Formula; Space group; Functional; Result; experimental value
corundum-type Mg4Ta2O9; P-3c1; revPBE; "lattice parameter a 5.244 Å; c 14.281 Å"; a = 5.17, c = 14.143 Å (Nb2Mn4O9 type)
orthorhombic SiSe2; Ibam; MS2; "lattice parameter a 6.567 Å; lattice parameter b 9.877 Å; c 5.936 Å"; a = 5.998 Å (structure determination, on the paper's own axes)
A15 Nb3Ir; -; r²SCAN+D3; lattice parameter a 5.124 Å; a = 5.14 Å (A15)
alpha-CuGaO2; -; BEEF-vdW; "lattice parameter a 3.037 Å; c 17.419 Å"; a = 2.98 Å (delafossite)